Simulation summary

We ran PBEsol on MgSiO3 in C2/m and found that its formation energy is -2.9 eV/atom. In the lab, MgSiO3 (I) shows a formation enthalpy of -1548.9 kJ/mol, or -3.2107 eV/atom (298.15 K, HF solution calorimetry).

We ran rSCAN on the (100) face of monoclinic Te$_5$Se in P2 (d$_{slab}$ = 5.8 Å) and found that its calculated band gap is 0.7 eV.

We ran PBE on the (11$\bar{2}$0) face of rhombohedral Ca$_2$N in R$\bar{3}$m (d$_{slab}$ = 9.0 Å) and found that its mean distance to the nearest neighbour is 2.289 Å, its distance between the film's outermost nuclei is 7.148 Å and its shortest distance between two atoms is 2.204 Å.

When a Sn-on-Sb substitution (next to 1 Cd and 3 In) in trigonal SrInCdSb$_2$ in P3m1 (x_Sn = 25%) is calculated with PBEsol, the density of states within about 0.4 eV of the Fermi level is 0.243 states/eV per atom.

We ran optB86b-vdW on the (100) face of tetragonal CsO$_2$ (d$_{slab}$ = 6.7 Å) and found that its work function is 3.8 eV.

We ran optB88-vdW on the (100) surface of HfTiO4 in I-4m2 (5.8 Å film) and found that its ionization energy is 6.9 eV.

When an ultrathin sheet of MnBi$_2$Te$_4$ is calculated with HSE06, the ionization energy is 5.3 eV.

When Fe2PBr in P4mm is calculated with PBE+D3(BJ), the net magnetic moment is 1.1 μB/atom.

When neutral C on the Si site (site 1 of 2) in trigonal Ge$_3$Si$_2$C in P3m1 (24-atom cell, chemical potentials of the pure elements) is calculated with LDA, the formation energy is 1.1 eV.

We ran non-SCC DFTB (tight binding) on the (100) face of α-cristobalite SiO$_2$ in P4$_1$2$_1$2 (d$_{slab}$ = 5.1 Å) and found that its surface energy is 0.9 J/m2. When SiO2 (phase not stated) is measured, the mean surface energy is 0.287 J/m².

We ran LDA+U on TiO$_2$-II and found that its calculated band gap is 3.0 eV. Measurements on TiO2 (Pbcn) find a band gap of 3.18 eV (powder, nanostructure, valence-loss EELS and UV-VIS diffuse reflectance).

When Mg3Zn2O5 in C2/m is calculated with SevenNet-0 (machine-learned potential), the bulk modulus is 154 GPa.

When a Sn-on-Ge substitution in 312 MAX phase Ti$_3$C$_2$Ge (x_Sn = 16.7%) is calculated with PBEsol, the density of states within about 0.4 eV of the Fermi level is 0.307 states/eV per atom.

We ran PBE on a Ge-on-Sb substitution in monoclinic Ga$_2$AlAs$_2$Sb in Cm (substituted fraction x = 1/6) and found that its substitution energy is 0.5 eV.

We ran r2SCAN on a neutral missing Zn atom in tetragonal Zn$_2$SiO$_4$ in I$\bar{4}$2d (28 atoms per supercell) and found that its mean outward shift of the defect site's first shell of neighbours is 0.109 Å and its largest shift of a host atom is 0.127 Å.

When the (10$\bar{1}$0) face of trigonal HfTi$_2$N$_3$ in P$\bar{3}$m1 (d$_{slab}$ = 10.7 Å) is calculated with PBE, the mean distance to the nearest neighbour is 2.060 Å, the distance between the film's outermost nuclei is 9.480 Å and the shortest distance between two atoms is 1.962 Å.

When rhombohedral ZrTiN$_2$ in R$\bar{3}$m is calculated with PBE, the lattice constant a is 3.133 Å, the lattice constant c is 30.68 Å, the density is 6.384 g/cm³, the mean distance to the nearest neighbour is 2.203 Å and the shortest distance between two atoms is 2.165 Å.

We ran LDA on the (11$\bar{2}$0) face of rhombohedral MgScGaO$_4$ in R3m (d$_{slab}$ = 4.9 Å) and found that its electron affinity is 2.9 eV.

When a neutral missing S atom (site 5 of 6) in monoclinic WMo$_3$S$_6$Se$_2$ in Cm (24-atom cell, chemical potentials of the pure elements) is calculated with optB86b-vdW (remark: doubtful: it includes the strain energy of another functional's geometry), the formation energy is 3.2 eV.

When rhombohedral MgZnSi$_2$O$_6$ in R3 is calculated with rigid-ion Morse (force field), the volume is 9 Å³/atom.

When the (010) surface of Li2MnO2F in Cc (8.7 Å film) is calculated with LDA+U, the largest spin moment on one atom is 3.736 μB.

We ran SevenNet-0 (machine-learned potential) on NaLiTaNbO6 in R3 and found that its formation energy is -2.6 eV/atom.

When trigonal SnGe$_2$Si$_9$ in P31m is calculated with PBEsol, the shear modulus (Hill average) is 54.58 GPa, the Young's modulus (Hill average) is 134.4 GPa, the highest zone-centre vibration of the computed cell is 476.9 cm⁻¹, the energy of mixing from SnSi3 and GeSi3 in the P3m1 structure is -3.614 meV/atom, the Poisson's ratio (Hill average) is 0.232 and the Vickers hardness (empirical estimate) is 8.242 GPa.

When rhombohedral MgZnGe$_2$O$_6$ in R3 is calculated with RPBE, the formation energy is -1.7 eV/atom.

When the neutral H interstitial in monoclinic GeSi$_3$ in P2$_1$/m (32 atoms per supercell) is calculated with LDA, the calculated gap between filled and empty levels is 0.000 eV.

We ran HSE06@PBE on rhombohedral KInS$_2$ in R$\bar{3}$m and found that its calculated smallest direct gap is 3.003 eV.

When the (110) surface of ScTaRu2 in Fm-3m (4.4 Å film) is calculated with r2SCAN+SOC, the work function is 4.1 eV.

We ran PBEsol on the (110) face of tetragonal WMoN in I4$_1$md (d$_{slab}$ = 4.5 Å) and found that its work function is 4.3 eV.

We ran LDA (VWN) on face-centered cubic Rh and found that its density of states within about 0.2 eV of the Fermi level is 1.261 states/eV per atom and its mean Fermi velocity is 6.257 10⁵ m/s.

We ran LDA on monoclinic HfSnO$_4$ in P2$_1$/m and found that its volume is 11 Å³/atom.

When the (10$\bar{1}$0) face of rhombohedral NiAl in R$\bar{3}$m (d$_{slab}$ = 5.5 Å) is calculated with PBE, the surface energy is 1.6 J/m2.

We ran HSE06 on monoclinic Sr$_2$Pb$_2$Bi$_3$Cl$_3$ in Cm and found that its calculated band gap is 0.0 eV.